First-principles data

## rhombohedral Li₂AgBiCl₆ in R3, #146
PBEsol+D3(BJ) results
hole effective mass (harmonic mean over directions): 2.839 mₑ

## tetragonal WO₃ in P4/nmm, #129, +1.5% [001]/[110] shear strain
r2SCAN results
remark: without LO-TO splitting
highest optical phonon frequency at Γ: 1055 cm⁻¹

## trigonal SiSe₂ in P3̄m1, #164, at the lattice parameters of SiS₂
optB88-vdW results
remark: doubtful: the gap is so narrow that the bands may be crossed or inverted
computed direct gap E_g,dir: 1.224 eV

## monoclinic Ga₂B₂NAs₃ in Cm, #8
WC results
mean density of states in a window of roughly ±0.2 eV centred on E_F: 0.089 states/eV per atom

## rhombohedral Mg₂CdZn₂Se₅ in R3m, #160
PBEsol results
B_0: 54 GPa

## tetragonal RbCuS in I4/mmm, #139
HSE06 results
conduction-band effective mass: 0.52 mₑ

## tetragonal V₂In in I4/mmm, #139
PBEsol results
single-crystal elastic constant C13: 94.41 GPa
single-crystal elastic constant C33: 219.1 GPa
single-crystal elastic constant C44: 111.5 GPa
polarization-averaged intraband plasma energy: 4.065 eV
ab-plane unscreened plasma frequency: 4.756 eV
ω_p ∥ c: 2.078 eV

## trigonal GeSb₄Se₇ in P3̄m1, #164, +1.5% [11̄00]/[0001] shear strain
r²SCAN+rVV10 results
elastic strain energy: 0.436 meV atom⁻¹
σ_shear: 0.366 GPa

## CaO, (111) biaxial strain, ε_∥ = -3%, ε_⊥ = 0
DD-RSH-CAM results
computed electronic band gap: 6.9 eV
lab value: unstrained CaO (rocksalt, Fm-3m): band gap 6.9 eV

## tetragonal Mg₂CuGaSe₄ in I4̄2m, #121
DSH results
computed direct gap E_g,dir: 2.981 eV

## orthorhombic Ta₂W₂CN₃ in Pmm2, #25
PBEsol results
E_form: -0.7 eV atom⁻¹

## Sn2Bi2Te5 in Cm
HSE06 results
volume: 35 A^3/atom

## tetragonal Sr₂ScO₃Cl in P4/nmm, #129
PBEsol results
single-crystal elastic constant C13: 43.82 GPa
single-crystal elastic constant C33: 110.4 GPa
single-crystal elastic constant C44: 39.36 GPa
Poisson's ratio ν_H in the Hill approximation: 0.258
longitudinal wave velocity of the polycrystalline aggregate: 5.685 km s⁻¹
transverse elastic wave velocity in the polycrystal: 3.245 km s⁻¹

## NbMnTe4 in P2/m, on the lattice of IrMnTe4
r²SCAN+rVV10 results
mean density of states in a window of roughly ±0.2 eV centred on E_F: 0.389 states/eV per atom
near-E_F spin polarization: 65.68 %
largest local spin magnetic moment μ_spin: 3.832 μ_B

## monoclinic Cu₄SnSiS₆ in Cm, #8
SevenNet-0+D3(BJ) (machine-learned potential) results
remark: without LO-TO splitting
highest optical phonon frequency at Γ: 503 cm⁻¹

## orthorhombic CsVTe₃ in C222₁, #20
r2SCAN results
mean density of states in a window of roughly ±0.2 eV centred on E_F: 0.269 states/eV per atom

## Ba2Mg4Se5S in C2
PBEsol results
conduction-band effective mass: 0.40 mₑ

## cubic perovskite BaFeO₃, under biaxial strain of +1.2% in the (111) plane
r2SCAN results
magnetic moment: 0.8 μB per atom
lab value: unstrained BaFeO3 (cubic perovskite, Pm-3m): saturation moment per atom 0.7 μB (powder, in a saturating field, magnetisation)

## tetragonal ScZr₂ZnN in P4/mmm, #123
r2SCAN results
mean density of states in a window of roughly ±0.2 eV centred on E_F: 0.432 states/eV per atom

## Ca3AlO in Pm-3m, on the lattice of Ca3InO
HSE06 results
mean density of states in a window of roughly ±0.2 eV centred on E_F: 0.366 states/eV per atom

## tetragonal ordered Cs₀.₅Li₀.₅I in P4/nmm, #129
r2SCAN results
volume: 42 A^3/atom

## monoclinic GaAlS₂Se in Cm, #8, under biaxial strain of +1% in the (100) plane
r2SCAN results
distance from gallium to the furthest atom in its first coordination sphere: 2.435 Å
strain perpendicular to the (100) plane: -0.290 %

## NiAs-type TiS, uniaxial strain ∥ [11̄00]: -3.6%
HSE06 results
computed electronic band gap: 0.0 eV

## orthorhombic MnPd₅ in Cmmm, #65
LDA results
magnetic moment: 0.8 μB per atom

## 1T-MnSe₂
vdW-DF-cx results
magnetic moment: 1.0 μB per atom
lab value: MnSe2 (P-3m1): saturation moment per atom 1.3 μB (monolayer, film, approximate, MBE-grown on GaSe-seeded GaAs)

## tetragonal MgAg₂GeS₄ in I4̄2m, #121
TM results
conduction-band effective mass: 0.20 mₑ

## ZnO, under biaxial strain of -1.2% in the (101̄0) plane
MACE-MPA-0 (machine-learned potential) results
wavenumber of the lowest-lying optical phonon at the Brillouin zone centre (negative if imaginary): 91.45 cm⁻¹

## hexagonal YPdP in P6₃/mmc, #194, at the lattice parameters of LaPdP
HSE06 results
wavenumber of the lowest-lying optical phonon at the Brillouin zone centre (negative if imaginary): 63.41 cm⁻¹

## W3TiC4 in P-6m2
LDA (VWN) results
magnetic moment: 0.0 μB per atom

## trigonal CrCdInF₆ in P312, #149
HSE06 results
Debye temperature from elastic wave velocities: 198.8 K

## triclinic HgHBr in P1, #1, at the lattice parameters of HgHI
SG4 results
computed electronic band gap: 1.2 eV

## trigonal Ta₃Zr₃CN₂ in P3m1, #156, at the lattice parameters of Ta₃Nb₃CN₂
HSE06 results
computed electronic band gap: 0.0 eV